formula & symmetry & case & theory & result & experiment \\
\hline
MgZn3S2Se2 & P3m1, no. 156 & - & GGA-PBEsol & unit-cell parameter a 3.937 Å; c-axis lattice parameter 12.88 Å; density 4.248 g/cc; average nearest-neighbor distance 2.367 Å; min. Mg–1NN distance 2.416 Å; largest Mg–ligand distance in the first coordination shell 2.579 Å & - \\
CoNi3 & R-3m, no. 166 & - & GGA-PBEsol & unit-cell parameter a 2.443 Å; c-axis lattice parameter 24.04 Å; density 9.422 g/cc; average nearest-neighbor distance 2.440 Å; min. NN distance for Ni 2.438 Å & - \\
Hf3Zr2S5Te5 & P3m1 & +1% biaxial strain in the (0001) plane & r2SCAN+D3(BJ) & unit-cell parameter a 3.828 Å; c-axis lattice parameter 31.65 Å; density 6.268 g/cc; average nearest-neighbor distance 2.689 Å; min. Te–1NN distance 2.853 Å; largest Te–ligand distance in the first coordination shell 2.913 Å & - \\
SnSi2CGe2 & Imm2, no. 44 & +1.2% biaxial strain in the (001) plane & GGA-PBEsol & unit-cell parameter a 3.659 Å; lattice parameter b 3.883 Å; c-axis lattice parameter 16.27 Å; density 4.772 g/cc; average nearest-neighbor distance 2.238 Å; min. Si–1NN distance 2.044 Å & - \\
TiCrAlC & P3m1 & +1.5% uniaxial strain along [0001] & GGA-PBEsol & unit-cell parameter a 2.907 Å; c-axis lattice parameter 26.59 Å; density 4.740 g/cc; average nearest-neighbor distance 2.180 Å; min. Ti–1NN distance 2.067 Å; largest Ti–ligand distance in the first coordination shell 2.072 Å & - \\
Ge3Si3N8 & Pm & -0.8% biaxial strain in the (010) plane & GGA-PBEsol & unit-cell parameter a 7.759 Å; lattice parameter b 3.007 Å; c-axis lattice parameter 7.784 Å; density 4.367 g/cc; average nearest-neighbor distance 1.763 Å; min. Ge–1NN distance 1.795 Å & - \\
InCu7O4 & C2/m, no. 12 & +1.5% biaxial strain in the (001) plane & GGA-PBEsol & unit-cell parameter a 6.377 Å; lattice parameter b 6.000 Å; c-axis lattice parameter 8.899 Å; density 6.190 g/cc; average nearest-neighbor distance 1.878 Å; min. Cu–1NN distance 1.814 Å & - \\
Ga2AlSb3 & Pm, no. 6 & -1% uniaxial strain along [001] & r²SCAN & unit-cell parameter a 7.543 Å; lattice parameter b 4.362 Å; c-axis lattice parameter 10.54 Å; density 5.090 g/cc; average nearest-neighbor distance 2.649 Å; min. Sb–1NN distance 2.641 Å & - \\
NdCo3Si2 & Imma & - & GGA-PBE & unit-cell parameter a 6.859 Å; lattice parameter b 9.248 Å; c-axis lattice parameter 5.335 Å & - \\
ZrAl3-type Pd3Tl & I4/mmm, no. 139 & - & GGA-PBEsol & unit-cell parameter a 4.101 Å; c-axis lattice parameter 15.33 Å; density 13.49 g/cc; average nearest-neighbor distance 2.803 Å; min. Pd–1NN distance 2.799 Å; largest Pd–ligand distance in the first coordination shell 2.900 Å & a = 4.107, c = 15.303 Å (X-ray and neutron powder diffraction) \\
In6NP3Sb2 & P3m1, no. 156 & -2.4% uniaxial strain along [1-100] & r²SCAN & unit-cell parameter a 4.148 Å; c-axis lattice parameter 21.05 Å; density 5.411 g/cc; average nearest-neighbor distance 2.506 Å; min. P–1NN distance 2.516 Å; largest P–ligand distance in the first coordination shell 2.598 Å & - \\
GdFeCo3B & P6/mmm & - & PBE+U & unit-cell parameter a 5.082 Å; c-axis lattice parameter 6.798 Å & - \\
Nb5Cr4Ni4Ge & I4/mcm & - & GGA-PBE & unit-cell parameter a 12.61 Å; c-axis lattice parameter 4.940 Å & - \\
ZnSiO3 & Imm2, no. 44 & started as Imm2 & r²SCAN & unit-cell parameter a 2.743 Å; lattice parameter b 10.85 Å; c-axis lattice parameter 5.851 Å; density 5.399 g/cc; average nearest-neighbor distance 1.827 Å; min. NN distance for Zn 1.983 Å & ZnSiO3 (amorphous): density 3.86 g/cm³ (glass) \\
MoReS4 & P-6m2, no. 187 & at 1 GPa & PBE+D3(BJ) & unit-cell parameter a 3.124 Å; c-axis lattice parameter 11.81 Å; density 6.825 g/cc; average nearest-neighbor distance 2.395 Å; min. S–1NN distance 2.395 Å; largest S–ligand distance in the first coordination shell 2.396 Å & - \\
Dy4Ni3Ge7P & Pmm2, no. 25 & - & GGA-PBE & unit-cell parameter a 4.088 Å; lattice parameter b 4.133 Å; c-axis lattice parameter 16.31 Å & - \\